Simulation summary

Crystal, Symmetry, System, Theory, Calculated band gap [eV], experiment
HfZrCo2Pt2Zn2, "P-4m2, no. 115", -, PBEsol+DMFT, 0.00, -
CdSnO2, Pmn21, +0.75% uniaxial strain along [010], HSE06@PBE, 1.35, -
Fe2Pd3Ni3, Pmmm, -1% biaxial strain in the (001) plane, hybrid DFT (HSE06), 0.00, -
As6S2Te7, C2/m, -, HSE06+D3(BJ), 0.43, -
C10H8N2O2Te, "P-1, no. 2", -, mBEEF, 1.95, -
PtNb2S4Se2, "C2/m, no. 12", +2.4% biaxial strain in the (010) plane, GFN1-xTB (tight binding), 0.00, -
ordered Sr3As1.5P0.5, "Cm, no. 8", -, mTASK, 1.80, -
hafnium vanadium molybdenum nitride (HfVMo2N4), "P3m1, no. 156", -0.5% biaxial strain in the (0001) plane, PBEsol+DMFT, 0.00, -
barium iridium platinum selenide (Ba2IrPtSe6), "Fm-3m, no. 225", -, hybrid DFT (HSE06), 0.00, -
CuGaSe2, Ibam, -, SCAN, 1.26, "CuGaSe2 (chalcopyrite, I-42d): band gap 1.68 eV (300 K)"
Ba3SSe2, "Immm, no. 71", +4.5% shear strain between [001] and [100], LDA (VWN), 1.80, -
Nb2MoTe6, C2/m, +0.5% biaxial strain in the (100) plane, r2SCAN+D3(BJ), 0.00, -
lanthanum ruthenium zinc carbide (LaRu2Zn2C), "P4/mmm, no. 123", -, vdW-DF-cx, 0.00, -
Ag2ZnSnS4, I-42m, at 1.5 GPa, DFT (r2SCAN), 0.71, -
Ag2Sb2MnSe6, "C2/c, no. 15", -, DFT (r2SCAN), 0.00, -
Ta-V compound TaV7, "I4/mmm, no. 139", at 12 GPa, HISS, 0.00, -
potassium actinium bismuth sulfide (K2AcBiS4), "P2/m, no. 10", on the lattice of K2AcBiSe4, hybrid DFT (HSE06), 2.46, -
C16H24I4CuN2, "C2, no. 5", -, rVV10, 0.28, -
cubic perovskite potassium manganese chloride, -, -, hybrid DFT (HSE06), 5.41, -
Mn2Ga3, P4/m, spins alternating (001) planes, DFT-PBEsol, 0.00, -
MgZn5Se2Te4, P3m1, -1.2% biaxial strain in the (0001) plane, DD-RSH-CAM, 1.88, -
Au2Ni2TeO6, "C2/m, no. 12", on the lattice of Ag2Ni2TeO6, PBEsol+DMFT, 0.00, -
trimanganese silicide, "Pm-3n, no. 223", -, hybrid DFT (HSE06), 0.00, "Mn3Si (Fm-3m): band gap 0 eV (a metal, no gap)"
SnSb2O6, "C2/c, no. 15", "-2.4% biaxial strain in the (001) plane, other dimensions held", M06-SX, 0.80, -